Computed values

compound & space group & system & functional & remark & result & experimental value \\
\hline
Ti2S3 & R-3 & - & GGA-PBEsol & - & mean atomic volume 16.9 Å3/atom & - \\
barium hafnium sulfide (BaHfS₃) & R3̄, No. 148 & - & MACE-MPA-0 (machine-learned potential) & - & enthalpy of formation -1.79 eV/atom & - \\
zirconium tungsten carbide (Zr₃W₃C₅) & Cm, No. 8 & biaxially strained by +1% in the (001) plane & PET-MAD-S 1.6 (machine-learned potential) & - & strain-induced change in total energy 2.851 meV atom⁻¹; average in-plane stress (σ_xx + σ_yy)/2 (tensile > 0) 3.604 GPa & - \\
chromium gold selenide (Cr₂AuSe₄) & Fd3̄m, No. 227 & - & N12 & - & enthalpy of formation -0.28 eV/atom & - \\
barium iridium oxide (BaIrO₂) & Cmcm, No. 63 & - & rVV10+SOC & - & average DOS within approximately ±0.2 eV of the Fermi level 0.407 states/eV per atom & - \\
TiNbRu₄Co₂ intermetallic & Pmm2, No. 25 & - & SevenNet-0 (machine-learned potential) & without LO-TO splitting & maximum zone-center phonon frequency (no LO-TO splitting) 201 1/cm & - \\
Ba₃GeO & Pnma, No. 62 & - & HSE06 hybrid DFT & - & theoretical energy gap 0.70 eV & optical gap 0.58 eV (at an unstated temperature, by diffuse reflectance, on a polycrystal) \\
CsCl-type RhIn & Pm-3m & +1.5% uniaxial strain along [111], other dimensions held & r2SCAN meta-GGA & - & theoretical energy gap 0.00 eV & - \\
C₁₈H₈Se₄ & P2₁/c, No. 14 & with the lattice vectors of C₁₈H₈S₄ & HSE06+D3 & - & electron band mass 2.50 m₀ & - \\
α-NiMoO4 & C2/m & +2.4% biaxial strain in the (100) plane & PBEsol+DMFT & - & max. long-lived d moment (PM state) 1.858 Bohr magnetons; largest instantaneous d-shell magnetic moment 1.903 Bohr magnetons & - \\
CuGaCl4 & P-1 & - & SevenNet-0+D3(BJ) (machine-learned potential) & - & B_0 16 GPa & - \\
chromium cobalt carbide (Cr₂Co₂C) & R3̄m, No. 166 & - & r2SCAN meta-GGA & - & enthalpy of formation 0.23 eV/atom & - \\